Computed values

Calculations on orthorhombic ordered NaAlTe1.5S0.5 (Cmcm, #63) with DFT-r2SCAN yield a computed energy band gap of 2.15 eV.

Calculations on ilmenite-type NiMnO3 (R-3, #148) with DFT-HSE06 yield a computed energy band gap of 3.27 eV. Experimentally, NiMnO3 (rhombohedral, R-3) has a band gap of 2.2 eV (nanostructure, UV-visible absorption).

Calculations on Nd3ZnAlO7 (P63) with DFT-HSE06 (remark: 4f levels left out) yield a computed energy band gap of 4.92 eV.

With G0W0 with spin-orbit coupling, we obtain for CsBeSiH5 (P21/c) a computed energy band gap of 5.96 eV.

With DFT-HSE06, we obtain for rhombohedral TlAlO2 (R-3m, #166) a computed energy band gap of 0.00 eV.

Calculations on rhombohedral InAlO3 (R-3, #148) with DFT-HSE06 yield a computed energy band gap of 4.33 eV.

Calculations on CdZn3Sn4N8 (P-4) with DFT-HSE06 yield a computed energy band gap of 1.03 eV.

With DFT-HSE06, we obtain for pyrochlore Ca2Ru2O7 a computed energy band gap of 0.84 eV.